| compound | symmetry | method | enthalpy of formation [eV per atom] | experiment |
|---|---|---|---|---|
| BaSn(BO3)2 | R-3 | r2SCAN | -2.61 | - |
| monoclinic zirconium trisulfide | P2$_{1}$/m | r2SCAN+rVV10 | -1.44 | formation enthalpy = -619.8 kJ/mol, or -1.606 eV/atom (powder, assessed value from Chemical Thermodynamics of Zirconium) |
| CeTa3 | Pm-3m | PBE | 0.57 | - |
| hexagonal NbRh$_{3}$ | P6$_{3}$/mmc | PBE | -0.53 | - |
| monoclinic Cl$_{6}$ErMgNa | C2 | r2SCAN+rVV10 | -2.40 | - |
| rhombohedral C$_{6}$Hf$_{9}$Pb$_{4}$ | R$\bar{3}$m | r2SCAN+rVV10 | -0.83 | - |
| tetragonal CCuLa | P4$_{2}$/mmc | r2SCAN | -0.12 | - |
| Ba2ZnGe2OS6 | P-421m | r2SCAN | -1.47 | - |
| tetragonal Cu$_{2}$KS$_{2}$ | I4/mmm | PBE | -0.57 | - |
| tetragonal Al$_{8}$CaMn$_{4}$ | I4/mmm | r2SCAN | -0.29 | - |
| cubic AlCLa$_{3}$ | Pm$\bar{3}$m | r2SCAN+rVV10 | -0.28 | - |
| monoclinic Ba$_{2}$CoNiO$_{6}$ | C2/m | r2SCAN+U | -1.92 | - |
| AlAsO4 | R32 | r2SCAN+rVV10 | -2.08 | AlAsO4 (P3121): formation enthalpy = -1431.1 kJ/mol (298.15 K) |
| orthorhombic Ac$_{2}$Pd$_{2}$PtRa | Cmcm | r2SCAN+rVV10 | -0.83 | - |
| orthorhombic AlF$_{7}$GaNa | Imma | r2SCAN | -3.32 | - |
| rhombohedral LuMo$_{6}$Se$_{8}$ | R$\bar{3}$ | r2SCAN | -0.80 | - |
| MnP-type nickel monosilicide | - | r2SCAN | -0.47 | formation enthalpy = -20.6 kcal/mol (298 K) |
| MnIrSn | F-43m | r2SCAN | -0.33 | - |
| tetragonal AgHPd | P4/mmm | r2SCAN | -0.08 | - |
| rhombohedral BiCd$_{2}$GaO$_{6}$ | R3 | r2SCAN | -1.32 | - |
| hexagonal KPSn | P6$_{3}$mc | r2SCAN+rVV10 | -0.47 | - |
| La2CuO4 | Cmce | r2SCAN | -2.85 | - |
| cubic LaRu | Pm$\bar{3}$m | r2SCAN | -0.04 | - |
| monoclinic Cl$_{6}$Li$_{2}$Pd | C2/m | r2SCAN+rVV10 | -1.31 | - |